Task: estimate the LDA result for hcp Ag (P63/mmc, no. 194) (at p = 3 GPa) (remark: without LO-TO splitting).
Answer: highest phonon wavenumber at q = 0 (without LO–TO splitting) 218 cm⁻¹

Q: What does PET-OMAD-S (machine-learned potential) give for rutile SnO2 (at p = 6 GPa) (remark: without LO-TO splitting)?
A: The highest phonon wavenumber at q = 0 (without LO–TO splitting) is 763 cm⁻¹.
As measured, SnO2 (rutile, P42/mnm) at ambient pressure has a highest zone-centre phonon of 776 cm⁻¹ (single crystal, B2g, Raman).

Q: What does GGA-PBEsol give for rock-salt NaBr (Fm-3m, no. 225) (at p = 4 GPa) (remark: without LO-TO splitting)?
A: The highest phonon wavenumber at q = 0 (without LO–TO splitting) is 189 cm⁻¹.
When NaBr (Fm-3m) is measured, the highest zone-centre phonon is 135 cm⁻¹ (film, far-infrared transmission).

Q: What does GGA-PBE give for rock-salt CsF (Fm-3m) (at 1 GPa) (remark: without LO-TO splitting)?
A: The highest phonon wavenumber at q = 0 (without LO–TO splitting) is 115 cm⁻¹.
As measured, CsF (Fm-3m) has a highest zone-centre phonon of 127 cm⁻¹ (film, far-infrared transmission).

Task: estimate the PET-OMat-S+D3(BJ) (machine-learned potential) result for 2H-SiC (P63mc, no. 186) (-2.25% biaxial strain parallel to (10-10)) (remark: without LO-TO splitting).
Answer: highest phonon wavenumber at q = 0 (without LO–TO splitting) 879 cm⁻¹
Experiment gives unstrained SiC (3-layer polytype, F-43m) a highest zone-centre phonon of 795 cm⁻¹ (Raman).

Q: What does PET-OMAD-S (machine-learned potential) give for OsO2 (P42/mnm) (+3% biaxial strain in the (001) plane, other dimensions held) (remark: without LO-TO splitting)?
A: The highest phonon wavenumber at q = 0 (without LO–TO splitting) is 626 cm⁻¹.
Experimentally, unstrained OsO2 (P42/mnm) has a highest zone-centre phonon of 726 cm⁻¹ (single crystal, polarized Raman).

Task: estimate the PET-MAD-S 1.6 (machine-learned potential) result for TaMo2 (I4/mmm) (remark: without LO-TO splitting).
Answer: highest phonon wavenumber at q = 0 (without LO–TO splitting) 245 cm⁻¹

Q: What does r²SCAN give for Ta3Al5 (P4/mmm, no. 123) (remark: without LO-TO splitting)?
A: The highest phonon wavenumber at q = 0 (without LO–TO splitting) is 332 cm⁻¹.

Task: estimate the RPBE result for Hf2Li (I4/mmm, no. 139) (remark: without LO-TO splitting).
Answer: highest phonon wavenumber at q = 0 (without LO–TO splitting) 387 cm⁻¹

Q: What does MACE-MPA-0 (machine-learned potential) give for PdCuSn2 (P-3m1, no. 164) (remark: without LO-TO splitting)?
A: The highest phonon wavenumber at q = 0 (without LO–TO splitting) is 198 cm⁻¹.

Task: estimate the r²SCAN result for B1 TaC (ε_biax = +1.6% in the (001) plane, all other strains zero) (remark: without LO-TO splitting).
Answer: highest phonon wavenumber at q = 0 (without LO–TO splitting) 542 cm⁻¹

Q: What does GGA-PBEsol give for t-ZrO2 (remark: without LO-TO splitting)?
A: The highest phonon wavenumber at q = 0 (without LO–TO splitting) is 641 cm⁻¹.
In the lab, it shows a highest zone-centre phonon of 648 cm⁻¹ (tetragonal, powder, Raman spectroscopy).

Q: What does r²SCAN give for PtCuAl2 (P3m1) (remark: without LO-TO splitting)?
A: The highest phonon wavenumber at q = 0 (without LO–TO splitting) is 375 cm⁻¹.

Task: estimate the SevenNet-0 (machine-learned potential) result for NaO3Br (R3m, no. 160) (remark: without LO-TO splitting).
Answer: highest phonon wavenumber at q = 0 (without LO–TO splitting) 782 cm⁻¹

Q: What does PET-OMAD-S (machine-learned potential) give for rock-salt SrSe (Fm-3m) (remark: without LO-TO splitting)?
A: The highest phonon wavenumber at q = 0 (without LO–TO splitting) is 135 cm⁻¹.
Experiment gives it a zone-centre TO phonon of 141 cm⁻¹.

Q: What does MACE-MPA-0 (machine-learned potential) give for TiWMoNi (F-43m, no. 216) (remark: without LO-TO splitting)?
A: The highest phonon wavenumber at q = 0 (without LO–TO splitting) is 214 cm⁻¹.